Q: What does PET-OMAD-S (machine-learned potential) give for SrCaZnAs2 (space group Cmc21) (+1.6% biaxial strain parallel to (100))?
A: The cell volume per atom is 25 Å^3/atom.

Q: What does PBEsol give for Ta3Zr2CN4 (space group P3m1) (at the lattice parameters of Ta3Nb2CN4)?
A: The electronic DOS in a window of about ±0.2 eV centered on the Fermi energy is 0.473 states/eV per atom.

Task: estimate the MS2 result for Ba2AlNbO6 (space group Fm-3m) (at 6 GPa).
Answer: computed bandgap energy 3.3 eV

Task: estimate the PBEsol result for Pd5Ga (space group P-62m).
Answer: min. optical phonon freq. at Γ (imag. as negative) 87.02 cm^-1, phonon resistivity ρph perpendicular to c at T = 300 K 12.44 μΩ·cm, phonon-limited resistivity along the c axis at 300 K 19.33 μΩ·cm, λe-ph 0.232 and mean free path of electrons at 300 K 10.07 nm

Task: estimate the PBEsol result for Ca2LaS3 (space group P-3m1).
Answer: elastic stiffness constant C33 110.7 GPa, elastic stiffness constant C44 56.51 GPa, Hill-averaged Poisson ratio 0.245, polycrystalline longitudinal sound velocity 5.748 km s⁻¹, vt (polycrystal) 3.338 km s⁻¹ and Debye temperature (elastic) 387.7 K

Q: What does PBEsol give for SrAg6F8 (space group R-3)?
A: The Debye temperature (elastic) is 175.6 K.

Q: What does GFN1-xTB (tight binding) give for Al5NP4 (space group R3m)?
A: The cell volume per atom is 20 Å^3/atom.

Task: estimate the PBEsol result for NaAuBaTe2 (space group P2/c).
Answer: mean electronic dielectric constant ε∞ 6.689 and mean long-wavelength refractive index 2.586

Q: What does PBEsol give for TiCo7 (space group Fm-3m)?
A: The electronic DOS in a window of about ±0.2 eV centered on the Fermi energy is 1.224 states/eV per atom, the spin polarization P close to the Fermi level is -46.67 %, the polycrystalline shear modulus in the Voigt-Reuss-Hill approximation is 103.8 GPa, the E_Hill is 268.8 GPa, the elastic stiffness constant C11 is 296.5 GPa and the elastic stiffness constant C12 is 180.0 GPa.

Q: What does PBEsol give for CaAu2Ge2 (space group I4/mmm)?
A: The computed bandgap energy is 0.0 eV.

Task: estimate the PBEsol result for Sr4SbTe2Cl (space group I4/mmm) (-2.4% biaxial strain parallel to (100)).
Answer: min. optical phonon freq. at Γ (imag. as negative) 32.70 cm^-1

Q: What does r2SCAN give for CaYAu2Ge2 (space group P-3m1)?
A: The elastic stiffness constant C33 is 53.16 GPa, the elastic stiffness constant C44 is 35.43 GPa, the Hill-averaged Poisson ratio is 0.310, the polycrystalline longitudinal sound velocity is 3.587 km s⁻¹, the vt (polycrystal) is 1.884 km s⁻¹ and the Debye temperature (elastic) is 224.5 K.

Task: estimate the r2SCAN result for Nb4Au (space group Fmmm).
Answer: computed bandgap energy 0.0 eV

Task: estimate the PBEsol result for ZrNi2Zn3 (space group P6/mmm).
Answer: electronic DOS in a window of about ±0.2 eV centered on the Fermi energy 0.662 states/eV per atom, polycrystalline shear modulus in the Voigt-Reuss-Hill approximation 68.71 GPa, E_Hill 179.0 GPa, elastic stiffness constant C11 238.4 GPa, elastic stiffness constant C12 113.7 GPa and elastic stiffness constant C13 98.32 GPa

Q: What does r2SCAN give for Nb3Ga2 (space group P4/mbm)?
A: The cell volume per atom is 17 Å^3/atom.
Experiment gives it a volume of 16.77 Å³/atom (diffraction).

Task: estimate the r2SCAN+rVV10 result for Sn3GeTe4 (space group P3m1).
Answer: ΔHf -0.1 eV/atom

Task: estimate the HSE06 result for Pt2AgSn (space group Fm-3m).
Answer: computed bandgap energy 0.0 eV

Q: What does LDA give for Co2AgAl2 (space group C2/m)?
A: The electronic DOS in a window of about ±0.4 eV centered on the Fermi energy is 0.860 states/eV per atom, the spin polarization P close to the Fermi level is -43.10 % and the largest on-site spin moment is 1.105 μ_B.

Task: estimate the r2SCAN result for InAl5As3P3 (space group P3m1).
Answer: cell volume per atom 23 Å^3/atom

Task: estimate the MACE-MPA-0 (machine-learned potential) result for Lu2AuZn (space group Pm) (remark: without LO-TO splitting).
Answer: highest Γ-point phonon frequency 139 cm^-1

Task: estimate the PET-OMAD-S (machine-learned potential) result for GeHf3O8 (space group P2/m).
Answer: cell volume per atom 12 Å^3/atom

Task: estimate the HSEsol result for TiRh2Zn (space group P4/mmm).
Answer: computed bandgap energy 0.0 eV

Task: estimate the PET-MAD-S 1.6 (machine-learned potential) result for Cs6Au4BrCl (space group I4/mmm).
Answer: vt (polycrystal) 1.149 km s⁻¹ and Debye temperature (elastic) 112.5 K

Q: What does HSE06 give for LuInGa (space group P-6m2)?
A: The cell volume per atom is 22 Å^3/atom.

Task: estimate the HSE06 result for zincblende beryllium selenide (+1.5% biaxial strain parallel to (001)).
Answer: computed smallest valence-to-conduction band gap at the same k-point 5.135 eV
In the lab, unstrained BeSe (zincblende, F-43m) shows a smallest direct gap of 5.5 eV (direct gap at zone centre).

Q: What does r2SCAN+SOC give for beta-bismuth tetratitanate?
A: The computed smallest valence-to-conduction band gap at the same k-point is 2.923 eV.

Q: What does LDA give for LaRu2GeP (space group I4mm)?
A: The electronic DOS in a window of about ±0.2 eV centered on the Fermi energy is 0.449 states/eV per atom.

Q: What does PBEsol give for InGaBi2 (space group Pmm2)?
A: The ΔHf is 0.1 eV/atom.

Task: estimate the PBEsol+D3 result for zinc-blende AlP (space group F-43m) (+1% uniaxial strain along [110]).
Answer: computed smallest valence-to-conduction band gap at the same k-point 3.166 eV
Measurements on unstrained AlP (F-43m) find a smallest direct gap of 3.62 eV (experimental value from Madelung's handbook).

Q: What does PBEsol give for Sr4YSc7O16 (space group Pm) (at 8 GPa)?
A: The static relative permittivity is 17.

Task: estimate the HLE16 result for BaCa2S3 (space group Immm).
Answer: hole effective mass (harmonic mean over directions) 1.105 mₑ

Q: What does PBEsol give for CsKGeCl6 (space group F-43m)?
A: The vt (polycrystal) is 1.475 km s⁻¹ and the Debye temperature (elastic) is 161.6 K.